At the r²SCAN+D3(BJ) level, Al2InSe3 (space group C2/m) shows a mean atomic volume of 26.7 Å3/atom.
According to DFT-r2SCAN, SrPdF6 (space group Fm-3m) (+1% biaxial strain in the (001) plane) has a mean atomic volume of 20.3 Å3/atom.
According to PET-OMat-S (machine-learned potential), Al3PtCu2 (space group Cmmm) has a mean atomic volume of 13.9 Å3/atom.
According to r²SCAN+rVV10, tritin tetroxide (Sn3O4) (space group P2_1/c) has a mean atomic volume of 16.1 Å3/atom.
In the lab, CoO (Fm-3m) shows a volume of 9.65 Å³/atom (diffraction). According to MACE-MPA-0 (machine-learned potential), cobalt(II) oxide (CoO) (space group Cmc2_1) (remark: doubtful: it relaxed to a cell whose proportions differ from the given one's by over 8%) has a mean atomic volume of 12.4 Å3/atom.
According to r²SCAN+SOC, Nb2Ru2CN2 (space group Imm2) has a mean atomic volume of 11.3 Å3/atom.
At the AM05 level, Pt5Ag3 (space group Amm2) shows a mean atomic volume of 15.5 Å3/atom.
According to OFR2, Pd3NiSi8 (space group Pm-3m) has a mean atomic volume of 15.2 Å3/atom.
At the DFT-HSE06 level, Ga2Co3Ge (space group Cmmm) shows a mean atomic volume of 11.8 Å3/atom.
At the DFT-HSE06 level, Zn2Cd2CaTe5 (space group R3m) (-1.5% [0001] uniaxial strain) shows a mean atomic volume of 34.1 Å3/atom.
At the r²SCAN+D3(BJ) level, NbV5 (space group C2/m) shows a mean atomic volume of 13.8 Å3/atom.
At the r²SCAN+rVV10 level, CdPb2O2Cl2 (space group C2/m) shows a mean atomic volume of 21.4 Å3/atom.